With r2SCAN meta-GGA, we obtain for Ba4GeP (space group P4/mmm) (remark: doubtful) a resistivity from phonons at 300 K (in the basal plane) of 93.58 μΩ cm, a resistivity from phonons at 300 K (along c) of 107.0 μΩ cm, an electron-phonon coupling constant λ of 0.302 and an electrons' mean free path at 300 K of 4.160 nm.
With DFT (PBEsol), we obtain for rock-salt HfN (space group No. 225) (+0.8% uniaxial strain along [111]) a resistivity from phonons at 300 K (in the basal plane) of 11.28 μΩ cm, a resistivity from phonons at 300 K (along c) of 11.14 μΩ cm, an electron-phonon coupling constant λ of 0.719 and an electrons' mean free path at 300 K of 5.976 nm. In the lab, unstrained HfN (Fm-3m) shows a resistivity of 33 μΩ cm (295 K, handbook value). In the lab, unstrained HfN (cubic, Fm-3m) shows a resistivity of 33 μΩ cm (298 K).
Calculations on tetragonal PtLiZn (space group No. 107) (on the lattice of PtAuZn) with r2SCAN meta-GGA yield a resistivity from phonons at 300 K (in the basal plane) of 9.562 μΩ cm, a resistivity from phonons at 300 K (along c) of 19.07 μΩ cm, an electron-phonon coupling constant λ of 0.388 and an electrons' mean free path at 300 K of 11.31 nm.
Calculations on BaCaPt2N2 (space group P-4m2) with DFT (PBEsol) (remark: doubtful) yield a resistivity from phonons at 300 K (in the basal plane) of 3.927 μΩ cm, a resistivity from phonons at 300 K (along c) of 197.3 μΩ cm, an electron-phonon coupling constant λ of 0.113 and an electrons' mean free path at 300 K of 29.22 nm.
With r2SCAN meta-GGA, we obtain for trigonal HfTi2VN4 (space group No. 156) a resistivity from phonons at 300 K (in the basal plane) of 130.8 μΩ cm, a resistivity from phonons at 300 K (along c) of 56.53 μΩ cm, an electron-phonon coupling constant λ of 0.876 and an electrons' mean free path at 300 K of 1.904 nm.
With r2SCAN meta-GGA, we obtain for tetragonal V5RhSi2 (space group No. 115) a resistivity from phonons at 300 K (in the basal plane) of 44.68 μΩ cm, a resistivity from phonons at 300 K (along c) of 40.87 μΩ cm, an electron-phonon coupling constant λ of 0.590 and an electrons' mean free path at 300 K of 2.755 nm.
With DFT (PBEsol), we obtain for tetragonal Rh3Al (space group No. 139) (on the lattice of Ag3Al) a resistivity from phonons at 300 K (in the basal plane) of 128.2 μΩ cm, a resistivity from phonons at 300 K (along c) of 205.9 μΩ cm, an electron-phonon coupling constant λ of 1.004 and an electrons' mean free path at 300 K of 1.741 nm.
Calculations on α-Ta (+2.4% uniaxial strain along [111], other dimensions held) with DFT (PBEsol) yield a resistivity from phonons at 300 K (in the basal plane) of 14.34 μΩ cm, a resistivity from phonons at 300 K (along c) of 14.26 μΩ cm, an electron-phonon coupling constant λ of 1.018 and an electrons' mean free path at 300 K of 3.297 nm. In experiments on unstrained Ta (Im-3m), the resistivity is 13.5 μΩ cm (298 K) and the electron–phonon coupling constant is 0.69 (empirical, from tunnelling, Tc and specific heat). In experiments on unstrained Ta (bcc, Im-3m), the resistivity is 13 μΩ cm (bulk).
Calculations on hexagonal Pt2Te (space group No. 194) with DFT (PBEsol) yield a resistivity from phonons at 300 K (in the basal plane) of 15.11 μΩ cm, a resistivity from phonons at 300 K (along c) of 11.97 μΩ cm, an electron-phonon coupling constant λ of 0.445 and an electrons' mean free path at 300 K of 8.280 nm.
Calculations on tetragonal TiCoAl (space group No. 107) (-1.5% uniaxial strain along [001], other dimensions held) with DFT (PBEsol) yield a resistivity from phonons at 300 K (in the basal plane) of 44.04 μΩ cm, a resistivity from phonons at 300 K (along c) of 33.03 μΩ cm, an electron-phonon coupling constant λ of 0.477 and an electrons' mean free path at 300 K of 3.697 nm.
With r2SCAN meta-GGA, we obtain for BaCuZnAl (space group R3m) a resistivity from phonons at 300 K (in the basal plane) of 23.76 μΩ cm, a resistivity from phonons at 300 K (along c) of 81.44 μΩ cm, an electron-phonon coupling constant λ of 0.626 and an electrons' mean free path at 300 K of 6.732 nm.
With r2SCAN meta-GGA, we obtain for tetragonal PdCu3 (space group No. 139) a resistivity from phonons at 300 K (in the basal plane) of 2.304 μΩ cm, a resistivity from phonons at 300 K (along c) of 1.945 μΩ cm, an electron-phonon coupling constant λ of 0.106 and an electrons' mean free path at 300 K of 41.51 nm.
With r2SCAN meta-GGA, we obtain for rhombohedral Cu5In (space group No. 155) a resistivity from phonons at 300 K (in the basal plane) of 4.737 μΩ cm, a resistivity from phonons at 300 K (along c) of 4.058 μΩ cm, an electron-phonon coupling constant λ of 0.249 and an electrons' mean free path at 300 K of 21.04 nm.
Calculations on PdZn3 (space group P63/mmc) with DFT (PBEsol) yield a resistivity from phonons at 300 K (in the basal plane) of 8.385 μΩ cm, a resistivity from phonons at 300 K (along c) of 6.022 μΩ cm, an electron-phonon coupling constant λ of 0.397 and an electrons' mean free path at 300 K of 12.15 nm.
Calculations on tetragonal SrAu2GaSn (space group No. 119) with r2SCAN meta-GGA yield a resistivity from phonons at 300 K (in the basal plane) of 19.53 μΩ cm, a resistivity from phonons at 300 K (along c) of 37.46 μΩ cm, an electron-phonon coupling constant λ of 0.688 and an electrons' mean free path at 300 K of 5.886 nm.
With r2SCAN meta-GGA, we obtain for tetragonal Ti2Se (space group No. 129) a resistivity from phonons at 300 K (in the basal plane) of 33.20 μΩ cm, a resistivity from phonons at 300 K (along c) of 463.5 μΩ cm, an electron-phonon coupling constant λ of 0.298 and an electrons' mean free path at 300 K of 6.106 nm.
Calculations on NbNiGe (space group P63mc) with r2SCAN meta-GGA yield a resistivity from phonons at 300 K (in the basal plane) of 157.6 μΩ cm, a resistivity from phonons at 300 K (along c) of 18.90 μΩ cm, an electron-phonon coupling constant λ of 0.285 and an electrons' mean free path at 300 K of 5.210 nm.
With r2SCAN meta-GGA, we obtain for hexagonal ZrTiNSe (space group No. 187) a resistivity from phonons at 300 K (in the basal plane) of 26.43 μΩ cm, a resistivity from phonons at 300 K (along c) of 46.25 μΩ cm, an electron-phonon coupling constant λ of 0.471 and an electrons' mean free path at 300 K of 5.019 nm.
Calculations on trigonal TaHfMo4 (space group No. 164) (on the lattice of TaNbMo4) with DFT (PBEsol) yield a resistivity from phonons at 300 K (in the basal plane) of 7.373 μΩ cm, a resistivity from phonons at 300 K (along c) of 7.214 μΩ cm, an electron-phonon coupling constant λ of 0.335 and an electrons' mean free path at 300 K of 10.94 nm.
Calculations on tetragonal W5MoSi2 (space group No. 115) with r2SCAN meta-GGA yield a resistivity from phonons at 300 K (in the basal plane) of 13.88 μΩ cm, a resistivity from phonons at 300 K (along c) of 14.41 μΩ cm, an electron-phonon coupling constant λ of 0.446 and an electrons' mean free path at 300 K of 7.451 nm.
With r2SCAN meta-GGA, we obtain for tetragonal Ti2RhSi2 (space group No. 127) (remark: doubtful) a resistivity from phonons at 300 K (in the basal plane) of 181.1 μΩ cm, a resistivity from phonons at 300 K (along c) of 38.42 μΩ cm, an electron-phonon coupling constant λ of 0.266 and an electrons' mean free path at 300 K of 4.272 nm.
Calculations on tetragonal Nb2IrCu (space group No. 123) with r2SCAN meta-GGA yield a resistivity from phonons at 300 K (in the basal plane) of 30.21 μΩ cm, a resistivity from phonons at 300 K (along c) of 41.06 μΩ cm, an electron-phonon coupling constant λ of 1.223 and an electrons' mean free path at 300 K of 2.707 nm.
Calculations on tetragonal PtAu2Zn (space group No. 99) (on the lattice of NiAu2Zn) with r2SCAN meta-GGA yield a resistivity from phonons at 300 K (in the basal plane) of 4.584 μΩ cm, a resistivity from phonons at 300 K (along c) of 4.069 μΩ cm, an electron-phonon coupling constant λ of 0.206 and an electrons' mean free path at 300 K of 26.35 nm.
With r2SCAN meta-GGA, we obtain for hexagonal Mo5As2P3 (space group No. 187) a resistivity from phonons at 300 K (in the basal plane) of 15.05 μΩ cm, a resistivity from phonons at 300 K (along c) of 11.55 μΩ cm, an electron-phonon coupling constant λ of 0.290 and an electrons' mean free path at 300 K of 8.850 nm.
With r2SCAN meta-GGA, we obtain for trigonal SrLuPt2Ga2 (space group No. 164) a resistivity from phonons at 300 K (in the basal plane) of 17.33 μΩ cm, a resistivity from phonons at 300 K (along c) of 71.06 μΩ cm, an electron-phonon coupling constant λ of 0.507 and an electrons' mean free path at 300 K of 5.775 nm.
Calculations on Ti2MoPd (space group P4/mmm) with r2SCAN meta-GGA yield a resistivity from phonons at 300 K (in the basal plane) of 18.62 μΩ cm, a resistivity from phonons at 300 K (along c) of 26.97 μΩ cm, an electron-phonon coupling constant λ of 0.473 and an electrons' mean free path at 300 K of 7.506 nm.
Calculations on hexagonal TiNiCuAl (space group No. 186) with r2SCAN meta-GGA yield a resistivity from phonons at 300 K (in the basal plane) of 50.66 μΩ cm, a resistivity from phonons at 300 K (along c) of 107.6 μΩ cm, an electron-phonon coupling constant λ of 0.430 and an electrons' mean free path at 300 K of 4.465 nm.
With r2SCAN meta-GGA, we obtain for trigonal TaCo2P2 (space group No. 164) (on the lattice of ZrCo2P2) a resistivity from phonons at 300 K (in the basal plane) of 33.64 μΩ cm, a resistivity from phonons at 300 K (along c) of 24.82 μΩ cm, an electron-phonon coupling constant λ of 0.407 and an electrons' mean free path at 300 K of 4.898 nm.
With r2SCAN meta-GGA, we obtain for PdNiGe (space group P4/nmm) (+1% uniaxial strain along [001], other dimensions held) a resistivity from phonons at 300 K (in the basal plane) of 12.22 μΩ cm, a resistivity from phonons at 300 K (along c) of 12.82 μΩ cm, an electron-phonon coupling constant λ of 0.127 and an electrons' mean free path at 300 K of 24.72 nm.
Calculations on trigonal TiAuZn (space group No. 164) (on the lattice of TiRhZn) with r2SCAN meta-GGA yield a resistivity from phonons at 300 K (in the basal plane) of 37.77 μΩ cm, a resistivity from phonons at 300 K (along c) of 12.26 μΩ cm, an electron-phonon coupling constant λ of 0.369 and an electrons' mean free path at 300 K of 6.712 nm.
Calculations on TaWGeSi3 (space group P4mm) with r2SCAN meta-GGA yield a resistivity from phonons at 300 K (in the basal plane) of 11.59 μΩ cm, a resistivity from phonons at 300 K (along c) of 38.36 μΩ cm, an electron-phonon coupling constant λ of 0.200 and an electrons' mean free path at 300 K of 14.92 nm.
With r2SCAN meta-GGA, we obtain for tetragonal MgLaRu2Ge2 (space group No. 99) a resistivity from phonons at 300 K (in the basal plane) of 58.24 μΩ cm, a resistivity from phonons at 300 K (along c) of 63.29 μΩ cm, an electron-phonon coupling constant λ of 0.376 and an electrons' mean free path at 300 K of 4.842 nm.